With DFT (PBE), we obtain for Ti3Co20C6 (Fm-3m) a highest spin magnetic moment among all atomic sites of 1.070 Bohr magnetons.

With PBE+U, we obtain for Li5Fe2Ir2O10 (C2) a highest spin magnetic moment among all atomic sites of 4.240 Bohr magnetons.

Calculations on a two-dimensional structure of vanadium ditelluride with HSE06 hybrid DFT yield a highest spin magnetic moment among all atomic sites of 1.792 Bohr magnetons.

With r2SCAN meta-GGA, we obtain for CoZnO3 (R-3) (+1% uniaxial strain along [0001]) a highest spin magnetic moment among all atomic sites of 0.649 Bohr magnetons.

Calculations on Cu2FeSnS4 (Fmm2) (+1% uniaxial strain along [100]) with DFT (PBEsol) yield a highest spin magnetic moment among all atomic sites of 2.987 Bohr magnetons, a strain energy of 0.455 meV atom⁻¹ and a stress along the uniaxial loading direction (positive for tension) of 0.827 GPa.

Experimentally, CrTe (NiAs type, P63/mmc) has an ordered moment of 2.45 μB (for Cr). Calculations on NiAs-type chromium monotelluride (P6_3/mmc) (ferromagnetic) with HSE06 hybrid DFT yield a highest spin magnetic moment among all atomic sites of 3.910 Bohr magnetons.

With PBE+U, we obtain for GdNiPb (Pnma) a highest spin magnetic moment among all atomic sites of 6.930 Bohr magnetons.

With DFT (PBE), we obtain for CoAg2Al (P3m1) (remark: doubtful) a highest spin magnetic moment among all atomic sites of 1.125 Bohr magnetons.

Calculations on SbNi2GaO6 (R3) with PBE+U yield a highest spin magnetic moment among all atomic sites of 1.770 Bohr magnetons.

With r2SCAN meta-GGA, we obtain for CoZn2Ta2O8 (C2/c) a highest spin magnetic moment among all atomic sites of 2.710 Bohr magnetons.

Calculations on MnSnAs2O8 (C2/c) with r2SCAN meta-GGA yield a highest spin magnetic moment among all atomic sites of 2.870 Bohr magnetons.

Calculations on Fe2Co4InGe (R-3m) with DFT (PBE) yield a highest spin magnetic moment among all atomic sites of 2.883 Bohr magnetons.

Calculations on HfNbTi2O8 (Cmm2) (+1.5% shear strain between [100] and [001]) with WC yield a highest spin magnetic moment among all atomic sites of 0.205 Bohr magnetons.

Experimentally, NiWO4 (P2/c) has an ordered moment of 2.25 μB (for Ni, by neutron diffraction, on a single crystal). Calculations on NiWO4 (P2/c) (spins alternating (001) planes) with mBJ yield a highest spin magnetic moment among all atomic sites of 1.773 Bohr magnetons.

With PBE+U, we obtain for CsVSiO4 (P6_3) a highest spin magnetic moment among all atomic sites of 1.860 Bohr magnetons.

Calculations on Pb2VO4 (P4_2/mbc) with r2SCAN meta-GGA yield a highest spin magnetic moment among all atomic sites of 1.040 Bohr magnetons.